Computed values

Calculations on ordered Ge0.75Si0.25 (P-4m2) (under uniaxial strain of -0.75% in the [100] direction) with TASK yield a computed electronic band gap of 0.65 eV.
Calculations on Ti2CSn MAX phase (shear strain of +1.5% between the [11-20] and [1-100] directions) with PBE yield a computed electronic band gap of 0.00 eV.
Calculations on Heusler Ni2MnGe (Fm-3m) (at 2.5 GPa) with SCAN yield a computed electronic band gap of 0.00 eV.
Calculations on an isolated sheet of ReMoSe4 (-0.5% in-plane biaxial strain) with WC yield a computed electronic band gap of 0.00 eV.
Calculations on ordered Hf0.5Zr0.5O2 (P2_1/m) with HSE06@PBE yield a computed electronic band gap of 6.25 eV.
With rVV10, we obtain for GeSb2Se2Te2 (R3m) (remark: doubtful: the gap is so narrow that the bands may be crossed or inverted) a computed electronic band gap of 0.14 eV.
With PBEsol, we obtain for ordered NaTa0.5Nb0.5O3 (Fm-3m) (under uniaxial strain of +1% in the [110] direction) a computed electronic band gap of 1.87 eV.
Calculations on zinc-blende AlP (F-43m) (-1.5% uniaxial strain along [001]) with GW (G0W0 from PBE) yield a computed electronic band gap of 2.22 eV. In experiments on unstrained AlP (F-43m), the band gap is 2.42 eV (298 K).
Calculations on AlBaSiH (P3m1) with PBEsol yield a computed electronic band gap of 0.62 eV.
Calculations on ordered W0.5Mo0.5Si2 (P2) (-3% biaxial strain parallel to (001)) with PBE (remark: doubtful: the gap is so narrow that the bands may be crossed or inverted) yield a computed electronic band gap of 0.06 eV.
Calculations on iron(III) iodide (P6_3/mcm) with rev-vdW-DF2 yield a computed electronic band gap of 0.00 eV.
With PBE+U, we obtain for Cr2LaBO6 (R32) (remark: not the ground state) a computed electronic band gap of 1.43 eV.
With PBE+D3, we obtain for Au3CuSn4 (P-3m1) ((0001)-plane biaxial strain: +2%, cell clamped out of plane) a computed electronic band gap of 0.00 eV.
Calculations on ordered Mg0.5Zn0.5Se (P3m1) with r²SCAN+D3(BJ) yield a computed electronic band gap of 2.31 eV.
Calculations on thallium hexachlorostannate (Fm-3m) with PBE0@PBE yield a computed electronic band gap of 4.40 eV.
Calculations on MoPt2Si3 (Pmc21) with PBEsol yield a computed electronic band gap of 0.00 eV.
Calculations on Ga2SiO5 (Pnnm) with HSE06@PBE yield a computed electronic band gap of 4.97 eV.
With GW (G0W0 from PBE), we obtain for ordered AlAs0.5Sb0.5 (Pmn2_1) (under uniaxial strain of -3% in the [010] direction) a computed electronic band gap of 1.33 eV.
With rev-vdW-DF2, we obtain for cubic double perovskite barium bismuthate a computed electronic band gap of 0.00 eV.
Calculations on ordered Hg0.5Zn0.5S (P3m1) (under uniaxial strain of -1.6% in the [0001] direction) with HSE06@PBE yield a computed electronic band gap of 1.37 eV.
Calculations on AlCr4S8 (F-43m) (with the lattice vectors of Mo4AlS8) with PBEsol yield a computed electronic band gap of 0.00 eV.
With PBE, we obtain for KMgLaTeO6 (F-43m) (remark: doubtful) a computed electronic band gap of 2.26 eV.
Calculations on HfSn2GeN4 (Cm) (under uniaxial strain of +0.75% in the [100] direction) with HSE06@PBE yield a computed electronic band gap of 1.93 eV.
With LDA, we obtain for AgScO2 (R3m) a computed electronic band gap of 1.87 eV. As measured, AgScO2 (R-3m) has an optical gap of 3.8 eV (powder, diffuse reflectance).
With PBEsol, we obtain for In3Ag3Sb2 (Pmm2) a computed electronic band gap of 0.00 eV.
Calculations on ordered Cd0.5Zn0.5SnO2 (P4mm) with PBE0@PBE yield a computed electronic band gap of 2.23 eV.
Calculations on TiHf2C2N (P3m1) (with the lattice vectors of Hf2ZrC2N) with r²SCAN+rVV10 yield a computed electronic band gap of 0.00 eV.
Calculations on ordered Sn0.125Ge0.125Si0.75 (R3m) with PBEsol yield a computed electronic band gap of 0.20 eV.
With GW (G0W0 from PBE), we obtain for GaYN2 (P-4m2) (with the lattice vectors of InGaN2) a computed electronic band gap of 1.25 eV.
With HSE06@PBE, we obtain for BaPSe3 (P2_1/c) a computed electronic band gap of 3.01 eV.
Calculations on NiCo4Si10 (Immm) (shear strain of +1.8% between the [100] and [001] directions) with PBEsol yield a computed electronic band gap of 0.00 eV.
With HSE06@PBE, we obtain for ordered AlP0.375As0.625 (Cm) (ordered Cm structure with 54% unlike-atom pairs) a computed electronic band gap of 2.07 eV.